Calculated properties

DFT (r2SCAN) predicts that AgMgCsO2 (Cmme) has a hole eff. mass (directional harmonic avg.) of 0.710 mₑ. DFT (LDA) gives Al3Fe2Mn (Cmmm) a mean density of states in a window of roughly ±0.4 eV centred on E_F of 0.835 states/eV per atom and a highest spin moment of any atom of 2.328 Bohr magnetons. DD-r2SCANH gives Mg2GeSiP4 (I-4) a calculated band gap E_g of 2.3 eV. hybrid DFT (HSE06) gives Al3CuNiPt (P3m1) (under uniaxial strain of +2.4% in the [1-100] direction, other dimensions fixed) a calculated band gap E_g of 0.0 eV. vdW-DF3-opt2 predicts that Sc3Br2ClI6 (Cm) has a calculated band gap E_g of 2.3 eV. vdW-DF2 gives NaNCO (R3m) a formation energy from the elements of -1.2 eV atom⁻¹. As measured, it has a formation enthalpy of -405 kJ/mol (298.15 K, critically evaluated thermochemical data). DFT (r2SCAN) gives Ta4NbBi (Amm2) a density of 14.99 g/cm^3, an average nearest-neighbor distance ⟨d_NN⟩ of 2.861 angstrom, a cell length a of 3.557 angstrom, a b-axis length of 4.640 angstrom, a unit-cell edge length c of 13.77 angstrom and an average distance d_avg from Nb to the 8 nearest atoms of 2.893 angstrom. DFT (PBEsol) gives Ga2In2PAs3 (R3m) (+2% equibiaxial strain in (10-10)) a volume of 25 Å³ per atom. hybrid DFT (HSE06) predicts that Sn2CaS3 (I4/mmm) has a reflectance (589 nm) of 39.93 %, a n(589 nm) of 3.771, an extinction coefficient k at 589 nm of 1.532, a n(193 nm) of 1.710 and an extinction coefficient k at 193 nm of 1.562. DFT (PBEsol) predicts that NaHClF (Pmn2_1) has a formation energy from the elements of -1.7 eV atom⁻¹. DFT (r2SCAN) predicts that AlGaNP (P3m1) (+1.5% axial strain in the [0001] direction) (remark: without LO-TO splitting) has a highest phonon wavenumber at q = 0 (without LO–TO splitting) of 662 1/cm. PET-OMAD-S (machine-learned potential) gives Mg2GeO4 (magnesium orthogermanate) (Imma) an incompressibility of 152 GPa. In experiments on Mg2GeO4 (phase not stated), the bulk modulus is 179 GPa. vdW-DF-cx predicts that TlGa3Al2As6 (P3m1) (remark: doubtful: it includes the strain energy of another functional's geometry) has a formation energy from the elements of -0.2 eV atom⁻¹. DFT (r2SCAN) gives CuAl2-type NiTa2 (-1.5% equibiaxial strain in (001)) a softest optical mode frequency at q = 0 (negative if unstable) of 83.79 1/cm. r2SCAN+rVV10 predicts that Cu2CdSnTe4 (I-42m) (+0.8% uniaxial strain along [001]) has a volume of 30 Å³ per atom. DSH predicts that TaBa2RbO5 (Immm) has a calculated E_g^dir of 6.231 eV. SCAN predicts that HfCrAs2 (P-3m1) has a mean density of states in a window of roughly ±0.4 eV centred on E_F of 0.409 states/eV per atom and a highest spin moment of any atom of 3.244 Bohr magnetons. DFT (r2SCAN) predicts that ordered GaAs0.4Sb0.6 (I-4m2) has a cell length a of 4.215 angstrom, a unit-cell edge length c of 29.63 angstrom, a density of 5.450 g/cm^3 and an average nearest-neighbor distance ⟨d_NN⟩ of 2.565 angstrom. r2SCAN+D3(BJ)-ATM predicts that CaLi2I4 (C2/m) has an average electron effective mass of 0.77 mₑ. PBEsol+SOC predicts that Ni2PtCo2 (C2/m) has a mean density of states in a window of roughly ±0.2 eV centred on E_F of 1.184 states/eV per atom, a highest spin moment of any atom of 1.698 Bohr magnetons and a largest magnitude of the atomic orbital moment μ_L of 0.084 Bohr magnetons. DFT (PBEsol) gives GaInScN3 (P3m1) a calculated band gap E_g of 1.5 eV. r2SCAN+SOC predicts that TaNbMo8 (Cmmm) has a volume of 16 Å³ per atom. GAM predicts that AlZn4 (Cmmm) (remark: doubtful: it relaxed to a cell whose proportions differ from the given one's by over 8%) has a volume of 18 Å³ per atom. DFT (r2SCAN) gives ordered In0.5Al0.5P (P-4m2) (+2% equibiaxial strain in (001)) an ε_zz (z normal to the (001) plane) of -2.148 %.